First-principles data

crystal	space group	system	theory	calculated band gap [eV]	experimental value
scandium vanadate	P2/c	-	r2SCAN	2.19	ScVO4 (I41/amd): optical gap = 3.49 eV (77 K, lowest band of the luminescence excitation spectrum)
molybdenum diphosphide	Cmc2_1	+1% biaxial strain in the (100) plane	HSE06	0.00	unstrained MoP2 (orthorhombic Cmc21): band gap = 0 eV (metallic, no gap)
CdHg2STe3Zn	Amm2	-	rev-vdW-DF2	0.00	-
Ba2O6PdZr	Fm-3m	-	LC-ωPBE	8.42	-